Task: estimate the PBE result for sphalerite-type CdSe.
Answer: K_0 46 GPa
In experiments on CdSe (wurtzite, P63mc), the bulk modulus is 53 GPa.

Q: What does MACE-MPA-0 (machine-learned potential) give for AlB3N2P2 (No. 160)?
A: The K_0 is 178 GPa.

Task: estimate the LDA result for cubic GeTe (No. 225).
Answer: K_0 60 GPa
In the lab, GeTe (R3m) shows a bulk modulus of 36.7 GPa (resonant ultrasound spectroscopy at room temperature).

Task: estimate the PET-MAD-S 1.6 (machine-learned potential) result for Hf3ZrNb2N6 (P3m1).
Answer: K_0 225 GPa

Task: estimate the EAM (force field) result for Fe6Co5Ni (No. 47).
Answer: K_0 177 GPa

Task: estimate the PET-OMat-S (machine-learned potential) result for ordered PbHg3Se0.5S0.5Te3 (No. 160).
Answer: K_0 28 GPa

Task: estimate the PET-OMat-S (machine-learned potential) result for Ge2SiN4 (No. 9).
Answer: K_0 205 GPa

Task: estimate the r2SCAN result for InGa2Al3As6 (No. 157).
Answer: K_0 72 GPa

Task: estimate the SevenNet-0 (machine-learned potential) result for ZrTaGe2Si2 (No. 5).
Answer: K_0 142 GPa

Task: estimate the PBEsol result for Fe4Co3Mn (No. 229).
Answer: K_0 217 GPa

Q: What does GFN1-xTB (tight binding) give for InGaP2 (P-4m2)?
A: The K_0 is 72 GPa.

Q: What does PBE give for TiN?
A: The K_0 is 279 GPa.
When it is measured, the bulk modulus is 318 GPa (rock-salt).

Task: estimate the r²SCAN+D3(BJ) result for ordered GaTe0.5Se0.5 (No. 187).
Answer: K_0 28 GPa

Q: What does PBE give for LaSnPd2 (No. 123)?
A: The K_0 is 85 GPa.

Q: What does GFN1-xTB (tight binding) give for C7Sn (No. 8) (remark: doubtful: it relaxed to a cell whose proportions differ from the given one's by over 8%)?
A: The K_0 is 141 GPa.

Task: estimate the PET-OMat-S (machine-learned potential) result for CrCoSb4 (No. 10).
Answer: K_0 58 GPa

Task: estimate the SevenNet-l3i5 (machine-learned potential) result for ordered InP0.5As0.5 (No. 115).
Answer: K_0 51 GPa

Task: estimate the MACE-MPA-0+D3(BJ) (machine-learned potential) result for cubic perovskite RbPbI3.
Answer: K_0 18 GPa

Task: estimate the PBEsol result for Ba2ZrRuO6 (Fm-3m).
Answer: K_0 177 GPa

Task: estimate the LDA result for MgHgS2 (R3m).
Answer: K_0 63 GPa

Task: estimate the AM05 result for L12 Cu3Au (using the Co3Au cell parameters).
Answer: K_0 224 GPa
Measurements on unstrained Cu3Au (Pm-3m) find a bulk modulus of 152 GPa.

Task: estimate the PBEsol+D3 result for AlN (Fm-3m).
Answer: K_0 265 GPa
As measured, it has a bulk modulus of 221 GPa (rocksalt).

Task: estimate the LDA result for ReSSe (R3m).
Answer: K_0 59 GPa

Q: What does PET-OMat-S (machine-learned potential) give for Nb3V3SnGe (Pmm2)?
A: The K_0 is 147 GPa.

Task: estimate the PET-OMat-S+D3(BJ) (machine-learned potential) result for ordered In0.5Ga0.5Se (No. 187).
Answer: K_0 30 GPa

Q: What does LDA give for Al3P2As (P3m1)?
A: The K_0 is 84 GPa.

Q: What does r2SCAN give for CsCl-type CsF?
A: The K_0 is 32 GPa.
Experimentally, CsF (rock-salt, Fm-3m) has a bulk modulus of 23.5 GPa.

Task: estimate the SevenNet-l3i5 (machine-learned potential) result for PbSrHfTiO6 (Pmm2) (remark: doubtful: the cell is unstable against strain in DFT).
Answer: K_0 121 GPa

Task: estimate the PBE result for Cu (Fm-3m).
Answer: K_0 140 GPa
Experiment gives it a bulk modulus of 140 GPa (293 K, soft).

Q: What does PBEsol give for matlockite-type BaFCl (No. 129)?
A: The K_0 is 48 GPa.
Experiment gives it a bulk modulus of 62 GPa.

Task: estimate the PBE result for ScLiSn (No. 216).
Answer: K_0 53 GPa

Q: What does SevenNet-0 (machine-learned potential) give for NbW2Mo (No. 10)?
A: The K_0 is 262 GPa.